cubic O3SrTi by PET-OMat-S+D3(BJ) (machine-learned potential) → volume 12 Å3/atom; vs lab value: volume = 11.91 Å³/atom (diffraction)
Cu2AlGaO4 (P-31m) by DFT-PBEsol → density ρ 5.726 g/cm^3, mean nearest-neighbor separation 1.876 Å, a-axis lattice constant 5.045 Å, c lattice constant 11.36 Å
O3SiZn (#155), +1% biaxial strain in the (0001) plane by DFT-PBEsol → volume 9 Å3/atom; vs lab value: unstrained O3SiZn (C2/c): volume = 11.05 Å³/atom (diffraction)
Al2SeS (P-6m2) by PBE+D4 → mh* (harmonic average over directions) 0.513 m₀
Se3TeVW (#156) by DFT-r2SCAN → net spin moment 0.2 μ_B/atom
zinc-blende CdSe by PET-OMAD-S (machine-learned potential) → bulk modulus B0 51 GPa; vs lab value: CdSe (P63mc): bulk modulus = 53 GPa
C2HfSi (#186) by DFT-PBEsol (remark: doubtful) → ε(0) 19
Ba2MnFeO6 (P4/mmm) by DFT-PBEsol → DOS near EF (about ±0.2 eV) 0.310 states/eV per atom, spin polarisation in the vicinity of the Fermi level 54.01 %, maximum spin magnetic moment on a single atom 3.023 μ_B
B2 RuTa (#221) by DFT-PBE → DOS near EF (about ±0.2 eV) 1.491 states/eV per atom, mean Fermi speed 3.483 10⁵ m/s
In2GaAlSb4 (Cm) by DFT-PBEsol → bulk modulus B0 46 GPa
Co3GeSi2 (#65), -2% biaxial strain in the (010) plane by PET-OMat-S (machine-learned potential) → volume 11 Å3/atom
ordered InP0.6As0.4 (#160) by PET-OMat-S (machine-learned potential) → bulk modulus B0 53 GPa